Calculated properties

Crystal, Space group, System, Theory, Volume [Å³ per atom], experiment
TiSi, P213, -, MACE-MPA-0 (machine-learned potential), 15.3, -
LaIn2BiTe4, P2/m, -, PET-OMat-S (machine-learned potential), 36.5, -
indium mercury telluride In4HgTe3, "P2/c, no. 13", -, DFT (r2SCAN), 30.1, -
IrRu7 intermetallic, "Fm-3m, no. 225", -, OFR2, 13.5, -
chromium titanium tungsten nitride Cr2TiW2N5, "P-6m2, no. 187", "P-6m2-type order, 0% pairs of dissimilar atoms", PET-OMat-S (machine-learned potential), 9.6, -
ScAgIn2, Fm-3m, -, DFT-LDA, 19.7, -
gallium aluminum antimonide Ga2Al5Sb7, "R3m, no. 160", ε_biax = +1% in the (0001) plane, DFT (r2SCAN), 29.8, -
Sc3Ru2Ga intermetallic, "P4/mmm, no. 123", ε_biax = -2% in the (001) plane, DFT (PBEsol), 16.4, -
Sr6Ga2O, Fm-3m, -, TM, 31.6, -
Mo4AlGeC2, P-6m2, +1.2% biaxial strain in the (10-10) plane, DFT (PBEsol), 13.2, -
strontium copper antimonide SrCuSb, "P4/nmm, no. 129", -, DFT (r2SCAN), 25.7, -
Y2Ir2Co intermetallic, "Immm, no. 71", at 15 GPa, WC, 17.2, -
HfO3, Cmcm, +1% biaxial strain in the (010) plane, rev-vdW-DF2, 11.9, -
Ti2Sn2S5Se3, P3m1, -, HSE06+D3, 22.6, -
N-Nb2O5, "C2/m, no. 12", ε_biax = +1.5% in the (100) plane, DFT (PBEsol), 14.3, unstrained Nb2O5 (C2/c): volume = 11.91 Å³/atom (diffraction)
cadmium zinc telluride Cd2Zn5Te7, "R3m, no. 160", ε_biax = +1% in the (0001) plane, bond-order (force field), 29.5, -
platinum germanide Pt7Ge, "Fm-3m, no. 225", uniaxial strain ε = +1% along [110], DFT (PBEsol), 15.0, -
hexagonal Rb2MnF6, -, "spin-polarized, FM", DFT (PBEsol), 16.2, Rb2MnF6 (P63mc): volume = 15.67 Å³/atom (diffraction)
copper tantalum vanadium telluride Cu6TaVTe8, "P-4m2, no. 115", -, MACE-MPA-0 (machine-learned potential), 27.0, -
MgSi2O5, "Cmcm, no. 63", -, hybrid DFT (HSE06), 9.4, -
Co7AgCuSn3 intermetallic, "Imm2, no. 44", -, DFT (PBEsol), 13.2, -
cobalt palladium platinum telluride CoPd2PtTe6, "R-3, no. 148", -, DFT (PBEsol), 22.3, -
Bi8TeSe3P2, "Pm, no. 6", -, r²SCAN+D3(BJ), 29.2, -
francium platinum fluoride Fr2PtF6, "Fm-3m, no. 225", -, DFT (r2SCAN), 21.6, -
Cu7Al, Fm-3m, -, PET-OMAD-S (machine-learned potential), 11.7, -
Ti5Co2 intermetallic, "C2/c, no. 15", uniaxial strain ε = +2% along [010], DFT (r2SCAN), 15.3, -
thallium oxide Tl2O, "R-3m, no. 166", -, rev-vdW-DF2, 23.3, volume = 22.51 Å³/atom (diffraction)
Ga2PN, "Pmc21, no. 26", -, hybrid DFT (HSE06), 15.4, -
Ti4MoRh3 intermetallic, "P4/mmm, no. 123", -, DFT (r2SCAN), 15.0, -
magnesium manganese nitride Mg2MnN3, "P-1, no. 2", uniaxial strain ε = -2% along [001], DFT (PBEsol), 11.7, -
Ta3Al4 intermetallic, "Immm, no. 71", -, MS-PBEl, 16.4, -
In7GaTe3Se5, "P3m1, no. 156", -, PET-MAD-S 1.6+D3(BJ) (machine-learned potential), 31.0, -